Simulation summary

formula & space group & case & lab value & theory & remark & result \\
\hline
Rb2LiCrI6 & P-3m1 & - & - & HSE06 hybrid DFT & - & largest atomic spin magnetic moment 3.223 μB \\
Ti2CSi MAX phase & - & - & - & vdW-DF-cx & doubtful & DOS near EF (about ±0.2 eV) 0.372 states/eV per atom \\
MgHg2ZnTe4 & Pmm2 & - & - & SCAN & - & calculated direct band gap 0.410 eV \\
VNi5 & Cmmm & - & - & SevenNet-0 (machine-learned potential) & - & incompressibility 194 GPa \\
C10H4Br2N4S4 & P2_1/c & at 3 GPa & - & rVV10 & - & electron band mass 1.60 m₀ \\
In6N3PAs2 & P3m1 & P3m1 order with 8% unlike pairs & - & DFT (PBEsol) & - & V/N 20.8 A^3/atom \\
Nb6GaSn & Pm-3 & on the lattice of Nb6GaGe & - & N12 & - & DOS near EF (about ±0.2 eV) 1.426 states/eV per atom \\
SrLa2Te2F4 & I4/mmm & - & - & DFT (PBEsol) & doubtful & static dielectric constant 16.5 \\
CaCdC2O6 & R-3 & - & - & DD-r2SCANH & - & calculated band gap 7.68 eV \\
InCuGaF6 & P312 & - & - & PET-MAD-S 1.6 (machine-learned potential) & - & Voigt–Reuss–Hill shear modulus 14.41 GPa; VRH-averaged elastic modulus E 39.79 GPa; single-crystal elastic constant C11 98.11 GPa; single-crystal elastic constant C12 73.34 GPa; single-crystal elastic constant C13 45.47 GPa; single-crystal elastic constant C33 47.29 GPa \\
Ti6AgAu & Pm-3 & - & - & SG4 & - & E_f -0.21 eV/atom \\
CoCuAuNi2 & P4mm & - & - & HSE06 hybrid DFT & doubtful: the cell isn't fully relaxed & DOS near EF (about ±0.2 eV) 0.337 states/eV per atom; spin polarization near EF -32.32 %; largest atomic spin magnetic moment 2.331 μB \\
Cd2Pb & Fm-3m & - & - & vdW-DF-cx & without LO-TO splitting & maximum zone-center phonon frequency (no LO-TO splitting) 100 cm⁻¹ \\
C6H18SSi2 & C2/c & - & - & HSE06+D3 & - & cell length a 18.40 Å; b-axis lattice constant 5.646 Å; c 11.45 Å; mass density 1.099 g/cc; nearest-neighbor distance averaged over all atoms 1.188 Å; lattice angle β of the conventional cell 115.0 deg \\
AgCuIn2S4 & C2 & - & - & r2SCAN meta-GGA & - & mass density 4.816 g/cc; nearest-neighbor distance averaged over all atoms 2.388 Å \\
NaLiCuF6 & P312 & - & - & N12 & - & DOS near EF (about ±0.4 eV) 0.348 states/eV per atom; spin polarization near EF 79.31 %; largest atomic spin magnetic moment 0.438 μB \\
Co2P & I4/mmm & - & - & DFT (PBEsol) & - & Voigt–Reuss–Hill shear modulus 121.4 GPa; VRH-averaged elastic modulus E 313.0 GPa; maximum phonon frequency at Γ (simulation cell) 445.8 cm⁻¹; Poisson's ratio (Voigt–Reuss–Hill average) 0.289; polycrystalline longitudinal sound velocity 7.403 km s⁻¹; polycrystalline shear wave velocity 4.030 km s⁻¹ \\
AlB3As4 & R3m & +2% uniaxial strain along [1-100] & - & HSE12 & - & calculated band gap 0.90 eV \\
Nb2MoO6 & P-31m & P-31m order with 33% unlike pairs & - & optB88-vdW & - & calculated band gap 0.00 eV \\
AsTe & Fm-3m & +1.2% shear strain between [001] and [110] & - & DFT (PBEsol) & doubtful: the k-mesh, or the interpolation on it, may be too coarse & energy difference ΔE with respect to the unstrained lattice 0.007 meV per atom; shearing stress (τ) 0.049 GPa \\
AgSn2Te3 & Immm & - & - & r2SCAN meta-GGA & - & E_f -0.20 eV/atom \\
Cu8AgAu & P2/m & - & - & SevenNet-0 (machine-learned potential) & - & incompressibility 140 GPa \\
RbZn2Cl5 & C2 & - & - & r2SCAN meta-GGA & - & V/N 27.8 A^3/atom \\
AgPSe & Pnma & - & - & r2SCAN+D3(BJ) & doubtful: it includes the strain energy of another functional's geometry & E_f -0.06 eV/atom \\
CmPt2 & Fd-3m & - & - & r2SCAN meta-GGA & without LO-TO splitting & maximum zone-center phonon frequency (no LO-TO splitting) 219 cm⁻¹ \\
Fe2GaC & P-6m2 & -1% biaxial strain in the (10-10) plane & - & r2SCAN meta-GGA & - & net magnetic moment μ 0.00 Bohr magnetons per atom \\
SnSe & P63/mmc & on the lattice of SnS & - & rSCAN & - & DOS near EF (about ±0.2 eV) 0.201 states/eV per atom; Fermi velocity averaged over the Fermi surface 7.257 10⁵ m/s \\
ordered PbS0.75Te0.25 & C2/m & - & - & BLYP & - & calculated direct band gap 0.709 eV \\
InSbS2 & R3m & +1.5% biaxial strain in the (0001) plane & - & DFT-LDA & doubtful & electron band mass 0.27 m₀ \\
ZnTiN2 & I-42d & - & - & DFT-LDA & - & reciprocal of the direction-averaged inverse hole effective mass 0.905 m₀ \\
orthorhombic PbZrO3 & - & +1% biaxial strain in the (001) plane & unstrained PbZrO3 (Pbam): volume = 14.25 Å³/atom (300 K, diffraction) & PET-OMat-S (machine-learned potential) & - & V/N 14.9 A^3/atom \\
rhombohedral ScCuO2 & - & +4.5% biaxial strain in the (0001) plane, other dimensions held & - & PBEsol+U & doubtful & reciprocal of the direction-averaged inverse hole effective mass 2.106 m₀ \\